{"compound": "GaIn2P2As", "space_group": "Immm, No. 71", "system": "at 20 GPa", "method": "GGA-PBEsol", "mean atomic volume [Å³/atom]": 17}
{"compound": "GaMn6ZrGe5", "space_group": "P-6m2, No. 187", "method": "LDA", "electronic density of states near the Fermi level (within about 0.4 eV) [states/eV per atom]": 0.583, "spin polarization near the Fermi level [%]": 21.38, "largest atomic spin magnetic moment [Bohr magnetons]": 2.178}
{"compound": "Sr2AsF", "space_group": "R-3m, No. 166", "method": "LDA", "remark": "doubtful: it includes the strain energy of another functional's geometry", "formation enthalpy [eV per atom]": -2.1}
{"compound": "In4NP2Sb", "space_group": "P3m1", "method": "HSE", "remark": "doubtful: it includes the strain energy of another functional's geometry", "formation enthalpy [eV per atom]": 0.0}
{"compound": "Mg2SrP2O8", "space_group": "R3m, No. 160", "method": "GGA-PBEsol", "effective mass of electrons [mₑ]": 0.45}
{"compound": "CoSe2", "space_group": "C2/m, No. 12", "system": "at 9 GPa", "method": "HSE", "mean atomic volume [Å³/atom]": 16, "measured": "CoSe2 (Pa-3) at ambient pressure: volume 16.76 Å³/atom (diffraction)"}
{"compound": "PtLa2Ba", "space_group": "R-3m, No. 166", "method": "GGA-PBEsol", "C13 [GPa]": 10.56, "C33 [GPa]": 32.53, "C44 [GPa]": 6.60, "Poisson's ratio ν_H in the Hill approximation": 0.330, "v_L (polycrystal) [km s⁻¹]": 2.146, "polycrystalline transverse sound velocity [km s⁻¹]": 1.081}
{"compound": "Au3Sr4Sb", "space_group": "I4/mmm, No. 139", "system": "+2% biaxial strain in the (001) plane", "method": "rev-vdW-DF2", "electronic density of states near the Fermi level (within about 0.2 eV) [states/eV per atom]": 0.558}
{"compound": "AlInCu2SSe3", "space_group": "P1, No. 1", "method": "SCAN", "remark": "doubtful: it includes the strain energy of another functional's geometry", "formation enthalpy [eV per atom]": -0.7}
{"compound": "Ni5PtSi3", "space_group": "Amm2", "method": "GGA-PBEsol", "remark": "doubtful: it relaxed to a cell whose proportions differ from the given one's by over 8%", "formation enthalpy [eV per atom]": -0.6}
{"compound": "SnIn2BaO6", "space_group": "R-3, No. 148", "method": "GGA-PBEsol", "C33 [GPa]": 124.5, "C44 [GPa]": 23.69, "Poisson's ratio ν_H in the Hill approximation": 0.297, "v_L (polycrystal) [km s⁻¹]": 5.022, "polycrystalline transverse sound velocity [km s⁻¹]": 2.700, "Debye temperature Θ_D from the average sound velocity [K]": 351.4}
{"compound": "Pd4RuFe3Sc8", "space_group": "I4/mmm, No. 139", "system": "at 12 GPa", "method": "PET-MAD-S 1.6 (machine-learned potential)", "mean atomic volume [Å³/atom]": 15}
{"compound": "ZnIrSr2", "space_group": "P21/m, No. 11", "method": "PET-OMat-S (machine-learned potential)", "bulk modulus K [GPa]": 34}
{"compound": "Fe4YbBaO7", "space_group": "I-4, No. 82", "method": "HSE", "remark": "4f moments left out", "magnetic moment per atom [μB/atom]": 1.4}
{"compound": "In3BP4", "space_group": "Imm2", "system": "+2.4% biaxial strain in the (001) plane, other dimensions held", "method": "GGA-PBEsol", "electronic density of states near the Fermi level (within about 0.2 eV) [states/eV per atom]": 0.077, "energy difference ΔE with respect to the unstrained lattice [meV per atom]": 8.633, "half-trace of the in-plane stress tensor (compression negative) [GPa]": 2.752}
{"compound": "Ta4MnRu", "space_group": "Pmmn", "method": "OFR2", "electronic density of states near the Fermi level (within about 0.4 eV) [states/eV per atom]": 0.577}
{"compound": "Ni3Pt3Co4", "space_group": "P3m1, No. 156", "method": "PET-OMat-S (machine-learned potential)", "formation enthalpy [eV per atom]": 0.0}
{"compound": "2H-TaS2", "space_group": "P63/mmc", "method": "r2SCAN+D3(BJ)", "formation enthalpy [eV per atom]": -1.3, "measured": "formation enthalpy -354 kJ/mol (powder, Kubaschewski's thermochemical tables)"}
{"compound": "Pb6SSeTe4", "space_group": "Cm, No. 8", "method": "AM05", "remark": "doubtful", "orientationally averaged effective hole mass (harmonic average) [mₑ]": 0.215}
{"compound": "AgK5O2Se", "space_group": "P4/mmm, No. 123", "system": "on the lattice of K5AgO2Po", "method": "r²SCAN", "calculated direct gap E_g,dir [eV]": 1.831}
{"compound": "TlSe-type In0.5Ga0.5Te", "system": "+3% uniaxial strain along [100], other dimensions held", "method": "HSE", "calculated energy band gap [eV]": 0.3}
{"compound": "CS14", "space_group": "R-3m, No. 166", "system": "+3% biaxial strain in the (0001) plane", "method": "M06-2X", "calculated energy band gap [eV]": 5.9}
{"compound": "Ir2CrTe4", "space_group": "C2/m, No. 12", "method": "WC", "magnetic moment per atom [μB/atom]": 0.5}
{"compound": "Ag2Ba2Te2Se", "space_group": "C2/m, No. 12", "method": "sX-LDA", "calculated direct gap E_g,dir [eV]": 1.700}